Formula	Space group	Case	measured	Functional	Remark	Volume [Å³/atom]
Ba2SrTi3O9	Amm2	-	-	MACE-MPA-0 (machine-learned potential)	-	13.1
Co<sub>3</sub>Cu	#187	+0.8% (0001) biaxial strain	-	PBEsol	-	10.7
Ag<sub>2</sub>Cu<sub>4</sub>Al	#44	-	-	PBEsol	-	13.4
V<sub>5</sub>MoRu<sub>4</sub>	#123	-	-	rev-vdW-DF2	-	13.5
Gd<sub>2</sub>NiZn<sub>3</sub>	#25	-	-	PBEsol	-	18.9
GaAl4N2P3	R3m	-1.6% biaxial strain in the (10-10) plane	-	BEEF-vdW	-	16.4
Mo<sub>6</sub>C<sub>5</sub>	#12	-	-	SevenNet-l3i5 (machine-learned potential)	-	11.3
AuRhGeS<sub>4</sub>	#74	-0.75% (100) biaxial strain	-	PET-OMat-S (machine-learned potential)	-	18.9
LiGeBiSe<sub>3</sub>	#156	ordering with P3m1 symmetry, 50% of pairs unlike	-	PET-MAD-S 1.6 (machine-learned potential)	-	23.8
Al4SnSiTe2	I-4	-1% biaxial strain in the (001) plane	-	r2SCAN	-	28.0
Co5CuTi6	Cmmm	-1% biaxial strain in the (100) plane	-	r2SCAN	doubtful	13.4
Sr3Ru2O7	I4/mmm	-1% biaxial strain in the (110) plane	unstrained Sr3Ru2O7 (I4/mmm): volume = 12.96 Å³/atom (diffraction)	r2SCAN	-	13.0
SiGe<sub>3</sub>C	#44	-	-	MACE-MPA-0 (machine-learned potential)	-	17.5
C2ZnN2S2	C2/m	at 0.5 GPa	-	HSE06+D3	-	16.8
Ga2AlP3	Cm	Cm order with 39% unlike pairs	-	r2SCAN	-	20.3
VCoNi2Si8	R-3m	at 6 GPa	-	PBEsol	-	12.8
Ga<sub>2</sub>Ge<sub>2</sub>O<sub>7</sub>	#15	-	-	LDA	-	11.6
Au<sub>2</sub>In	#194	-	-	LDA	-	18.2
VCd<sub>3</sub>	#221	-	-	r2SCAN	-	19.7
Au6CeSi2	P4/mmm	-	-	SevenNet-l3i5 (machine-learned potential)	-	18.7
CO<sub>2</sub>	#60	-0.75% (100) biaxial strain	unstrained CO2 (Pa-3): volume = 14.82 Å³/atom (150 K, diffraction)	r2SCAN+D3(BJ)	-	14.1
ordered PtS<sub>0.2</sub>Se<sub>0.8</sub>Te	#156	+0.5% (0001) biaxial strain	-	rev-vdW-DF2	-	22.4
VPO<sub>5</sub>	#129	P4/nmm starting geometry	VPO5 (Pnma): volume = 11.87 Å³/atom (diffraction)	PET-OMAD-S (machine-learned potential)	-	11.9
POCl<sub>3</sub>	#31	P = 4.5 GPa	-	r2SCAN+D3(BJ)	-	21.1
ordered CdS<sub>0.75</sub>Te<sub>0.25</sub>	#65	-	-	r2SCAN	-	22.3
PdNi<sub>7</sub>Ge<sub>4</sub>	#164	-	-	PBEsol	-	11.8
NbO<sub>2</sub>	#194	-	NbO2 (I41/a): volume = 11.68 Å³/atom (diffraction)	rev-vdW-DF2	-	12.4
La<sub>2</sub>AgSi<sub>2</sub>	#12	-	-	PET-OMAD-S (machine-learned potential)	-	23.1
CH<sub>4</sub>N<sub>2</sub>O	#62	P = 4 GPa	-	LDA	-	6.4
Ti2CuAl2	R3m	-	-	r2SCAN	-	15.7
Pt<sub>2</sub>Cu<sub>2</sub>Al	#166	-	-	HSE06	-	13.9
KV<sub>2</sub>Br<sub>6</sub>	#162	magnetic moments reversed on every other (11-20) plane	-	PBEsol	-	30.5